{"compound": "MgTa2Sn", "space_group": "P4/mmm", "system": "on the lattice of MgZr2Sn", "method": "LDA", "density of electronic states g(E) within roughly 0.2 eV on either side of the Fermi level [states/eV per atom]": 0.542, "mean Fermi velocity ⟨v_F⟩ [10⁵ m/s]": 4.086}
{"compound": "Cu1 Hf1 Sn1", "space_group": "P-6m2", "method": "GGA-PBEsol", "remark": "without LO-TO splitting", "maximum zone-center phonon frequency (no LO-TO splitting) [cm^-1]": 222}
{"compound": "Ba1 Mg2 S2 Se1", "space_group": "Immm", "system": "uniaxial [001] strain of +1.5%", "method": "GGA-PBEsol", "static k value": 15.0}
{"compound": "NbCo2Ti", "space_group": "Fm-3m", "method": "r²SCAN", "theoretical band-gap energy [eV]": 0.00}
{"compound": "Cu1 S4 V2", "space_group": "Imm2", "system": "under 5 GPa", "method": "HSEsol", "theoretical band-gap energy [eV]": 0.00, "expt.": "Cu1 S4 V2 (spinel, Fd-3m) at ambient pressure: band gap = 0 eV (a metal, no gap)"}
{"compound": "CaZrO3", "space_group": "R-3c", "method": "r2SCAN+D3(BJ)", "theoretical E_g (direct) [eV]": 4.473}
{"compound": "Co1 Ge4 Hf2 Ti1 V4", "space_group": "Amm2", "method": "SCAN+rVV10", "E_f [eV atom⁻¹]": -0.46}
{"compound": "O2 Ru1", "space_group": "P4_2/mnm", "system": "+5.4% [110]/[001] shear strain", "method": "GGA-PBEsol", "free-carrier plasma energy averaged over all directions [eV]": 3.623, "ρ × λ (directional average) [10⁻¹⁶ Ω m²]": 11.79, "strain energy E_s [meV/atom]": 10.78, "σ_shear [GPa]": 6.237, "expt.": "unstrained O2 Ru1 (P42/mnm): plasma energy = 5.22 eV (Drude term of Drude-Lorentz fit, bulk)"}
{"compound": "Mg2SiGeP4", "space_group": "I-4", "method": "GGA-PBEsol", "elastic stiffness c13 [GPa]": 61.09, "elastic stiffness c33 [GPa]": 77.94, "elastic stiffness c44 [GPa]": 46.88, "Poisson's ratio from the Hill-averaged bulk and shear moduli": 0.311, "longitudinal sound velocity v_l (polycrystalline) [km/s]": 6.518, "transverse wave speed c_T in a polycrystalline solid [km/s]": 3.411}
{"compound": "HfPd5Zn", "space_group": "P4/mmm", "method": "TPSS", "E_f [eV atom⁻¹]": -0.57}
{"compound": "F6 In1 K1 Na1 Rb1", "space_group": "F-43m", "method": "SevenNet-l3i5 (machine-learned potential)", "average volume per atom [Å³ per atom]": 17.0}
{"compound": "Al3 Au5", "space_group": "P4/mmm", "method": "r²SCAN", "theoretical density [g/cc]": 13.54, "mean distance to the closest neighbouring atom [angstrom]": 2.726, "lattice parameter a [angstrom]": 6.196, "lattice parameter c [angstrom]": 3.405, "mean first-shell distance at the Au site [angstrom]": 2.957}
{"compound": "Cr3Si-type Mo3Sn", "method": "WC", "theoretical band-gap energy [eV]": 0.00}
{"compound": "Ni3 Sn1", "space_group": "I4/mmm", "method": "GGA-PBEsol", "basal-plane resistivity due to electron-phonon scattering at 300 K [micro-ohm cm]": 9.538, "phonon-limited electrical resistivity ρ_c at 300 K [micro-ohm cm]": 4.773, "electron-phonon coupling strength λ": 0.141, "mean free path of electrons at 300 K [nm]": 13.61, "expt.": "Ni3 Sn1 (P63/mmc): resistivity = 6.5 μΩ cm (single crystal, 300 K, resistivity with current along c)"}
{"compound": "AuIn3As2Te2", "space_group": "P-4m2", "system": "at 6 GPa", "method": "PET-OMat-S (machine-learned potential)", "average volume per atom [Å³ per atom]": 28.9}
{"compound": "VRh", "space_group": "P2/m", "method": "PET-OMat-S (machine-learned potential)", "lowest Γ-point phonon frequency excluding acoustic modes (imaginary reported as negative) [cm^-1]": 112.1}
{"compound": "Ba2 F1 La1 O3", "space_group": "P4/nmm", "method": "HSE", "average volume per atom [Å³ per atom]": 20.7}
{"compound": "Mo1 O4 Zn1", "space_group": "I4_1/a", "system": "under 12 GPa", "method": "r²SCAN", "lattice parameter a [angstrom]": 4.752, "lattice parameter c [angstrom]": 10.67, "theoretical density [g/cc]": 6.213, "mean distance to the closest neighbouring atom [angstrom]": 1.824, "shortest center-to-vertex distance in the O coordination polyhedron [angstrom]": 1.786, "largest O–ligand distance in the first coordination shell [angstrom]": 1.786, "expt.": "Mo1 O4 Zn1 (P-1) at ambient pressure: density = 4.34 g/cm³"}
{"compound": "Ag3 Pt1", "space_group": "I4/mmm", "method": "HSE", "E_f [eV atom⁻¹]": -0.01}
{"compound": "Al3 In2 P5", "space_group": "Imm2", "method": "GGA-PBEsol", "static k value": 11.8}
{"compound": "Bi2 Si1 Zn1", "space_group": "I-42d", "method": "PET-OMAD-S (machine-learned potential)", "remark": "metallic, and in good metals electrons carry most of the heat; the lattice part leaves out scattering by electrons, so may be too high", "isotropic average of the lattice thermal conductivity tensor at 300 K [W m⁻¹ K⁻¹]": 6.317, "κ_lat ⊥ c at 300 K [W m⁻¹ K⁻¹]": 6.403, "κ_ph ∥ c at 300 K [W m⁻¹ K⁻¹]": 6.146, "average κ_L at 300 K (isotopically pure) [W m⁻¹ K⁻¹]": 6.367}
{"compound": "Pt5 Ti1", "space_group": "Cmmm", "method": "MACE-MPA-0 (machine-learned potential)", "average volume per atom [Å³ per atom]": 15.4}
{"compound": "Au1 Mg2 Sn1", "space_group": "P4/mmm", "method": "r²SCAN", "basal-plane resistivity due to electron-phonon scattering at 300 K [micro-ohm cm]": 8.010, "phonon-limited electrical resistivity ρ_c at 300 K [micro-ohm cm]": 11.51, "electron-phonon coupling strength λ": 0.588, "mean free path of electrons at 300 K [nm]": 9.916}
{"compound": "B1 In3 N3 P1", "space_group": "P3m1", "method": "WC", "theoretical band-gap energy [eV]": 0.00}
{"compound": "MgLaY", "space_group": "I4mm", "system": "+3.38% shear strain between [110] and [001]", "method": "r²SCAN", "lowest Γ-point phonon frequency excluding acoustic modes (imaginary reported as negative) [cm^-1]": 46.08}
{"compound": "C1 Ge3 Sn2 V2", "space_group": "Pmm2", "system": "cell parameters taken from Sn2Si2CGe3", "method": "HSE", "remark": "doubtful: the cell isn't fully relaxed", "density of electronic states g(E) within roughly 0.2 eV on either side of the Fermi level [states/eV per atom]": 0.306, "spin polarization near E_F [%]": -3.86, "highest spin magnetic moment among all atomic sites [Bohr magnetons]": 2.439}
{"compound": "Mo1 W3", "space_group": "Immm", "system": "biaxially strained by +2% in the (010) plane, cell otherwise fixed", "method": "PET-OMat-S (machine-learned potential)", "remark": "without LO-TO splitting", "maximum zone-center phonon frequency (no LO-TO splitting) [cm^-1]": 227}
{"compound": "MgZnSe2", "space_group": "R3m", "method": "PET-OMat-S (machine-learned potential)", "E_f [eV atom⁻¹]": -0.97}
{"compound": "anatase HfO2", "system": "[001] axis strained by +2%, remaining dimensions unchanged", "method": "r²SCAN", "theoretical band-gap energy [eV]": 5.09, "expt.": "unstrained HfO2 (amorphous): band gap = 5.7 eV (electron energy loss spectroscopy)"}
{"compound": "O6 Ta2 Zn1", "space_group": "C2", "method": "GGA-PBEsol", "m_h* (harmonic average over directions) [m₀]": 1.944, "Hill shear modulus [GPa]": 54.09, "E_Hill [GPa]": 139.2, "highest phonon frequency at q = 0 for the cell used in the calculation [cm^-1]": 870.0, "Poisson's ratio from the Hill-averaged bulk and shear moduli": 0.286, "longitudinal sound velocity v_l (polycrystalline) [km/s]": 4.807}
{"compound": "Co1 W1", "space_group": "P4/mmm", "method": "LDA", "basal-plane resistivity scaling figure of merit (ρ_0λ) [10⁻¹⁶ Ω m²]": 7.054, "product of resistivity and electron mean free path along the c direction [10⁻¹⁶ Ω m²]": 8.533}
{"compound": "O8 Si3 Sn1", "space_group": "Cmmm", "method": "rigid-ion Morse (force field)", "average volume per atom [Å³ per atom]": 9.2}